According to LDA, the (1 1 0) surface of NiFeB (space group No. 69) (thickness t = 7.1 Å) has a magnetization M of 0.63 Bohr magnetons per atom. According to LDA (VWN), fcc nickel has a magnetization M of 0.62 Bohr magnetons per atom. Measurements on Ni (Fm-3m) find a saturation moment per atom of 0.604 μB (fcc). At the GGA-PBEsol level, the (1 0 0) surface of MnLiAs (space group No. 129) (thickness t = 5.7 Å) (remark: not the ground state) shows a magnetization M of 0.86 Bohr magnetons per atom. According to PBEsol+U, a slab cut parallel to the (001) plane of CaGe (~8 Å thick, outermost Ca replaced by Gd) has a magnetization M of 1.82 Bohr magnetons per atom. According to GGA-PBEsol, praseodymium (space group No. 194) has a magnetization M of 2.05 Bohr magnetons per atom. According to RPBE, Heusler SnMnNi2 has a magnetization M of 1.02 Bohr magnetons per atom. In experiments on SnMnNi2 (Fm-3m), the saturation moment per atom is 1.002 μB (low-temperature magnetization). According to GGA-PBEsol, a slab cut parallel to the (10-10) plane of manganese bismuth (~11 Å thick, outermost Bi replaced by P) has a magnetization M of 1.79 Bohr magnetons per atom. At the GGA-PBEsol level, the (0001) surface of dhcp Co (space group P63/mmc) (6.0 Å film) shows a magnetization M of 1.73 Bohr magnetons per atom. At the GGA-PBE level, the (1 0 1) surface of ThCr2Si2-type Co2LaP2 (thickness t = 3.5 Å) shows a magnetization M of 0.18 Bohr magnetons per atom. At the BLYP level, the (1 0 0) surface of Fe6Mn (space group No. 12) (thickness t = 13.1 Å) shows a magnetization M of 2.09 Bohr magnetons per atom. According to GGA-PBEsol, a slab cut parallel to the (001) plane of nickel oxide (~10 Å thick, outermost Ni replaced by Cu) has a magnetization M of 0.26 Bohr magnetons per atom. According to GGA-PBE, the (1 1 0) surface of FeMnNi2 (space group No. 123) (thickness t = 5.6 Å) (remark: doubtful) has a magnetization M of 1.99 Bohr magnetons per atom.